DFT results

[PET-MAD-S 1.6+D3(BJ) (machine-learned potential)] Sc₂S₃ (discandium trisulfide) (R-3c), (10-10)-oriented surface, film thickness 3.7 Å: surface energy per unit area = 0.7 J/m2
[DFT (LDA)] CuInW2O8 (P2), neutral W interstitial, 24-atom cell (remark: doubtful: the moment doesn't fit the electron count, so bands are partly filled on this k-mesh): total spin moment per cell = 1.247 μB, maximum local spin moment = 0.753 μB
[DFT-PBEsol] Sn₃Y₅ (I4/mcm): ΔHf = -0.8 eV per atom; vs lab value: Sn3Y5 (P63/mcm): formation enthalpy = -582.4 kJ/mol (calorimetry)
[DFT-PBEsol] InLaOSe₂ (Aem2), (110)-oriented surface, film thickness 5.3 Å: surface energy per unit area = 0.6 J/m2
[r²SCAN+SOC] WNbS₃Te (Pm): near-Fermi-level density of states (DOS, window half-width ≈ 0.4 eV) = 0.413 states/eV per atom
[DFT-r2SCAN] CuNi₂PdSc₄ (R-3m), neutral Cu on the Sc site (CuSc) (next to 3 Cu, 4 Ni and 1 Pd), 32-atom simulation cell, with respect to the elemental phases: ΔEf = 1.3 eV
[DFT-r2SCAN] Pt₉Fe₂V (P4/mmm), neutral vanadium on the Fe site, 48-atom simulation cell: average outward displacement of the defect's nearest neighbors = -0.006 Å, maximum host-atom displacement Δr_max = 0.013 Å
[DFT-HSE06] Al₂InP₃ (Cc), As substituting for P (AsP) (site 3 of 3), sublattice concentration 1/24 (remark: doubtful: the cell isn't fully relaxed): theoretical largest Eg near the Fermi energy = 2.287 eV, theoretical highest occupied to lowest unoccupied eigenvalue gap = 2.287 eV
[DFT-r2SCAN] Cu₄Mg₂Ca (I4/mmm), neutral Cu-site vacancy (VCu), 28-atom simulation cell: maximum host-atom displacement Δr_max = 0.208 Å
[DD-RSH-CAM] H4CdCN2OCl2 (P-1), Se substituting for Cl (2-fold site), 1 in 8 (remark: doubtful): theoretical largest Eg near the Fermi energy = 3.359 eV
[DFT-HSE06] wolframite-type magnesium molybdate, Re substituting for Mg (ReMg), sublattice concentration 1/4: theoretical largest Eg near the Fermi energy = 1.336 eV, theoretical highest occupied to lowest unoccupied eigenvalue gap = 1.173 eV, total spin moment per cell = 1 μB, maximum local spin moment = 1.365 μB; vs lab value: undoped MgMoO4 (C2/m): band gap = 4.97 eV (single crystal, optical absorption edge)
[DFT-r2SCAN] Fe2Co3Ni2 (R3m), (11-20) surface, 4.9 Å film: theoretical electronic band gap = 0.0 eV
[TM] BiAgSr (F-43m), (110)-oriented surface, film thickness 12.5 Å: conduction band minimum below the vacuum level = 3.4 eV
[MACE-MPA-0 (machine-learned potential)] ordered Sc₀.₂In₀.₈N (I4/m): lowest zone-center optical phonon frequency (negative if imaginary) = 119.8 cm^-1
[DFT-PBEsol] ZnTaTiC (R3m): near-Fermi-level density of states (DOS, window half-width ≈ 0.2 eV) = 0.647 states/eV per atom, Fermi velocity averaged over the Fermi surface = 3.152 10⁵ m/s, G_Hill = 87.92 GPa, Hill-averaged Young's modulus = 223.0 GPa, elastic constant C11 = 310.1 GPa, elastic constant C12 = 89.25 GPa
[DFT-r2SCAN] InAu₄Sr (F-43m) (remark: doubtful: two programs disagree under PBEsol): n(193 nm) = 1.240
[PET-OMat-S (machine-learned potential)] MnFeCoPd (P4mm), (110) surface, 5.8 Å film: surface energy per unit area = 1.8 J/m2
[SevenNet-l3i5 (machine-learned potential)] NbTi₃C₂N₂ (R3m), P substituting for C (PC) (next to 6 Ti), sublattice concentration 1/8: ΔE_sub = 0.4 eV
[DFT-PBEsol] orthorhombic strontium zirconium trioxide (Pnma), C substituting for O (CO) (site 1 of 2), sublattice concentration 1/24 (remark: doubtful: two programs disagree under PBEsol): maximum local spin moment = 1.091 μB
[DFT-PBEsol] NiRh₄Si₂ (R-3m): ΔHf = -0.6 eV per atom
[DFT-PBEsol] Ni₂CoB (Cmcm): near-Fermi-level density of states (DOS, window half-width ≈ 0.2 eV) = 1.117 states/eV per atom, spin polarization P close to the Fermi level = -51.71 %, G_Hill = 80.69 GPa, Hill-averaged Young's modulus = 218.4 GPa, maximum local spin moment = 1.093 μB, ν_VRH = 0.353
[WC] La8Rh5Co (I-4), Mn substituting for Rh (site 1 of 2), 1 in 10: near-Fermi-level density of states (DOS, window half-width ≈ 0.4 eV) = 0.726 states/eV per atom, spin polarization P close to the Fermi level = -14.74 %, total spin moment per cell = 3.276 μB, maximum local spin moment = 3.555 μB
[AM05] Al₄Ni₃Co (Pmmm), Sn substituting for Al (SnAl) (next to 4 Co and 4 Ni), sublattice concentration 1/16: near-Fermi-level density of states (DOS, window half-width ≈ 0.4 eV) = 0.527 states/eV per atom, spin polarization P close to the Fermi level = -0.20 %, total spin moment per cell = 0.244 μB, maximum local spin moment = 0.058 μB
[HISS] Zn₂AgZr (P4/mmm): near-Fermi-level density of states (DOS, window half-width ≈ 0.4 eV) = 0.430 states/eV per atom